{"formula": "CaIrRuGe2", "sg": "I-4m2", "xc": "PBEsol", "calculated band gap [eV]": 0.0}
{"formula": "SrO", "sg": "Pm-3m", "lab value": "SrO (Fm-3m): volume = 17.19 Å³/atom (298 K, diffraction)", "xc": "r2SCAN+SOC", "volume [Å³/atom]": 15}
{"formula": "SnCl2", "sg": "C2/m", "case": "+2.4% biaxial strain in the (100) plane, other dimensions held", "xc": "LDA", "remark": "without LO-TO splitting", "highest zone-center phonon frequency [cm-1]": 232}
{"formula": "MnPtBr6", "sg": "R-3", "xc": "vdW-DF-cx", "calculated band gap [eV]": 0.2}
{"formula": "Ta4Ge3Sn", "sg": "R3m", "xc": "PBEsol", "formation energy [eV/atom]": 0.2}
{"formula": "RuAl2", "sg": "Fm-3m", "xc": "LDA", "lowest optical phonon at the zone centre (negative if imaginary) [cm⁻¹]": 269.6}
{"formula": "Ta7Al", "sg": "Cmmm", "xc": "PBEsol", "lowest optical phonon at the zone centre (negative if imaginary) [cm⁻¹]": 83.40, "electron-phonon coupling constant λ": 1.000, "electrons' mean free path at 300 K [nm]": 1.973}
{"formula": "Sc3VRu4", "sg": "P4/mmm", "xc": "r2SCAN", "resistivity from phonons at 300 K (in the basal plane) [μΩ cm]": 5.843, "resistivity from phonons at 300 K (along c) [μΩ cm]": 11.11, "electron-phonon coupling constant λ": 0.192, "electrons' mean free path at 300 K [nm]": 18.69}
{"formula": "chalcopyrite CdSnSb2", "case": "under biaxial strain of -1.2% in the (100) plane", "xc": "PET-MAD-S 1.6+D3(BJ) (machine-learned potential)", "volume [Å³/atom]": 34}
{"formula": "CuAgIn2Se2Te2", "sg": "P1", "xc": "BEEF-vdW", "volume [Å³/atom]": 31}
{"formula": "NbAl2", "sg": "P6/mmm", "xc": "HISS+SOC", "volume [Å³/atom]": 16}
{"formula": "MgZnIn4O8", "sg": "F-43m", "case": "-2.25% strain along [111], no Poisson relaxation", "xc": "r2SCAN", "energy relative to the unstrained cell [meV/atom]": 5.223, "uniaxial stress, positive in tension [GPa]": -5.895}
{"formula": "BaSrCuGe", "sg": "R3m", "xc": "PBEsol", "elastic constant C13 [GPa]": 6.97, "elastic constant C33 [GPa]": 30.69, "elastic constant C44 [GPa]": 1.84, "Drude plasma energy (mean over directions) [eV]": 2.461, "Drude plasma energy (in the basal plane) [eV]": 2.808, "Drude plasma energy (along c) [eV]": 1.547}
{"formula": "Cu3In2AlO6", "sg": "C2/m", "xc": "PBEsol", "lowest optical phonon at the zone centre (negative if imaginary) [cm⁻¹]": 54.39}
{"formula": "LaGd2In", "sg": "P4/mmm", "xc": "MACE-MPA-0 (machine-learned potential)", "remark": "not the ground state", "elastic constant C44 [GPa]": 37.66, "Poisson's ratio (Hill average)": 0.268, "longitudinal speed of sound in a polycrystal [km/s]": 3.236, "transverse speed of sound in a polycrystal [km/s]": 1.823, "elastic Debye temperature [K]": 192.3}
{"formula": "CdZn5S3Se3", "sg": "P3m1", "xc": "HLE17", "hole mass (harmonic mean over directions) [m_e]": 0.526}